Task: estimate the PET-OMat-S (machine-learned potential) result for Mo₅C₃ in I4/mcm (at 4 GPa).
Answer: cell volume per atom 11.4 Å3/atom

Q: What does PET-OMat-S (machine-learned potential) give for Au₂Sn₃Pb in P-4m2?
A: The cell volume per atom is 27.0 Å3/atom.

Task: estimate the DFT-LDA result for Ga3InAlN5 in R3m.
Answer: cell volume per atom 9.7 Å3/atom

Q: What does rev-vdW-DF2 give for SO2 in Aea2 (+1% uniaxial strain along [010])?
A: The cell volume per atom is 17.4 Å3/atom.
In experiments on unstrained SO2 (Aea2), the volume is 18.45 Å³/atom (143 K, diffraction).

Task: estimate the DFT (PBEsol) result for brannerite-type ZnV₂O₆ in C2/m.
Answer: cell volume per atom 10.9 Å3/atom
As measured, ZnV2O6 (C2) has a volume of 11.07 Å³/atom (diffraction).

Q: What does r2SCAN meta-GGA give for RuCu₃Ga₅ in I-4m2 (at 20 GPa)?
A: The cell volume per atom is 13.6 Å3/atom.

Task: estimate the HSE06 hybrid DFT result for scheelite-type BaMoO4 in I41/a (+1.5% uniaxial strain along [100]).
Answer: cell volume per atom 16.9 Å3/atom
Experiment gives unstrained BaMoO4 (I41/a) a volume of 16.67 Å³/atom (298 K, diffraction).

Q: What does DFT (PBEsol) give for Ta₂Ti₃Si₄ in P2₁/c?
A: The cell volume per atom is 14.7 Å3/atom.